- Sn₂GeSi₃N₈ (No. 160), cerium at the tin position (CeSn) (4-fold site), substituted fraction x = 1/4: DFT (r2SCAN) substitution energy -1.82 eV
- Pb6Se5Te (C2/m), neutral Pb vacancy (site 1 of 2), 36-atom cell, from the pure elements: hybrid DFT (HSE06) (remark: doubtful: it includes the strain energy of another functional's geometry) formation energy 2.70 eV
- SrCuSF (No. 129), bromine at the fluorine position (BrF), substituted fraction x = 1/8: SCAN+rVV10 calculated widest gap near the Fermi level 1.910 eV, calculated gap between filled and empty levels 1.910 eV; vs experiment: undoped SrCuSF (P4/nmm): band gap 3.1 eV
- TlMnAlF6 (P312), S substituting for F, 1 in 18: hybrid DFT (HSE06) substitution energy 4.78 eV
- W₂Nb₂V₃CrC₆ (No. 6): HSEsol density of states within about 0.4 eV of the Fermi level 0.389 states/eV per atom
- LuScTa₂O₈ (No. 3): hybrid DFT (HSE06) calculated band gap 5.79 eV
- Li2O (P42/mnm), (110) surface, 9.1 Å film: EV93 ionization energy 2.77 eV
- SrMgGe₃ (No. 63), (001) slab, film thickness 8.1 Å: DFT (LDA) (remark: doubtful: it includes the strain energy of another functional's geometry) surface energy 0.83 J/m²
- Ca₂La₃Sn₃ (No. 193), neutral vacant calcium site (VCa), 32-atom cell, chemical potentials of the pure elements: DFT (r2SCAN) formation energy 1.52 eV
- Cu₂Pd₃O₈ (No. 44): WC (remark: doubtful: it includes the strain energy of another functional's geometry) formation energy -0.36 eV per atom
- Mg₆CuZn (No. 139): HISS density of states within about 0.2 eV of the Fermi level 0.310 states/eV per atom
- HfZr₅N₅ (No. 2), molybdenum at the zirconium position (MoZr) (site 3 of 3), substituted fraction x = 1/15: DFT (r2SCAN) density of states within about 0.4 eV of the Fermi level 0.370 states/eV per atom
- Mn₃Sn (No. 194), arsenic at the tin position (AsSn), substituted fraction x = 1/6: DFT-PBEsol lattice constant a 5.318 Å, lattice constant c 4.228 Å, mean distance from the doped site to its 12 nearest neighbours 2.620 Å, change in volume per atom -2.245 %
- Ca2PtAu (Amm2), La substituting for Ca (next to 4 Au and 3 Pt), 1 in 12: HSE12 density of states within about 0.4 eV of the Fermi level 0.310 states/eV per atom
- Ba₂Al (No. 12), (110) slab, film thickness 8.8 Å: hybrid DFT (HSE06) (remark: doubtful: it includes the strain energy of another functional's geometry) surface energy 0.31 J/m²
- PtS (P42/mmc), B substituting for Pt, 1 in 16: DFT (r2SCAN) substitution energy 3.11 eV
- PbSn3Te2Se2 (Cmmm): SG4 bulk modulus 51 GPa
- CdPo (F-43m), neutral Cd interstitial, 32-atom cell, Cd-rich: hybrid DFT (HSE06) (remark: doubtful: it includes the strain energy of another functional's geometry) formation energy 1.25 eV
- MgHgS₂ (No. 31): PET-OMAD-S (machine-learned potential) volume 23.8 Å³ per atom
- wadsleyite (Mg₂SiO₄) (No. 74), indium at the magnesium position (InMg) (site 1 of 3), substituted fraction x = 1/8: DFT (LDA) calculated widest gap near the Fermi level 3.251 eV, calculated gap between filled and empty levels 0.000 eV; vs experiment: undoped Mg2SiO4 (forsterite, Pnma): optical gap 7.5 eV (single crystal, onset of absorption, possibly excitonic, band gap may be higher, optical transmission)
- SrTeO4 (C2/c): DFT (LDA) electron effective mass 0.41 electron masses
- Sc6FeSe2 (P-62m): DFT-PBEsol elastic constant C33 132.3 GPa, elastic constant C44 65.67 GPa, Poisson's ratio (Hill average) 0.299, longitudinal speed of sound in a polycrystal 5.356 km/s, transverse speed of sound in a polycrystal 2.868 km/s, elastic Debye temperature 358.6 K
- Y₂Pt₂Sn (No. 127), (100) slab, film thickness 11.4 Å: hybrid DFT (HSE06) calculated band gap 0.00 eV
- rock-salt YSe (No. 225), neutral vacant yttrium site (VY), Se-rich environment, 32 atoms per supercell: DFT (LDA) (remark: doubtful: it includes the strain energy of another functional's geometry) formation energy -2.57 eV